First-principles data

## BaZrNi10 in P6/mmm, +2% biaxial strain in the (0001) plane
PBE results
V/N: 14.3 Å³/atom

## nickel chloride in Fm-3m
rev-vdW-DF2 results
V/N: 18.4 Å³/atom
measured: NiCl2 (R-3m): volume = 20.31 Å³/atom (diffraction)

## NdAlO3 in R-3c
PBE results
V/N: 10.8 Å³/atom
measured: volume = 10.69 Å³/atom (diffraction)

## InCu2La in Fm-3m
PET-OMat-S (machine-learned potential) results
V/N: 20.3 Å³/atom
measured: volume = 20.04 Å³/atom (diffraction)

## ordered In0.5Ga0.5YN2 in I-4, at 10 gigapascals
PET-MAD-S 1.6 (machine-learned potential) results
V/N: 14.7 Å³/atom

## MgAu4Sn in F-43m
SevenNet-0 (machine-learned potential) results
V/N: 20.6 Å³/atom

## dhcp silver, initial symmetry P63/mmc
LDA results
V/N: 16.1 Å³/atom
measured: volume = 18.04 Å³/atom (diffraction)

## Au2SnTe3 in Imm2
PET-MAD-S 1.6 (machine-learned potential) results
V/N: 32.6 Å³/atom

## WNb2SnS8 in C2/m
GFN1-xTB (tight binding) results
V/N: 17.4 Å³/atom

## ZrNBr in Pmmn
PBE+D3(BJ) results
V/N: 21.4 Å³/atom
measured: volume = 21.37 Å³/atom (diffraction)

## RbAu in Pm-3m
PET-OMat-S (machine-learned potential) results
V/N: 37.0 Å³/atom
measured: volume = 34.41 Å³/atom (293 K, diffraction)

## ordered Ge0.5Sn0.25Si0.25O2 in Pmmm
rigid-ion Morse (force field) results
V/N: 9.8 Å³/atom

## 6H-germanium carbide, initial symmetry P63mc
SevenNet-0 (machine-learned potential) results
V/N: 12.2 Å³/atom

## MgW in Cmmm, -3% biaxial strain in the (010) plane
PET-OMat-S (machine-learned potential) results
V/N: 16.4 Å³/atom
measured: unstrained MgW (P2/c): volume = 32.58 Å³/atom (diffraction)

## Ni2Cu3Al3 in P-6m2
PBE results
V/N: 13.4 Å³/atom

## Ni4TiAl3 in Im-3m
PET-OMat-S (machine-learned potential) results
V/N: 12.4 Å³/atom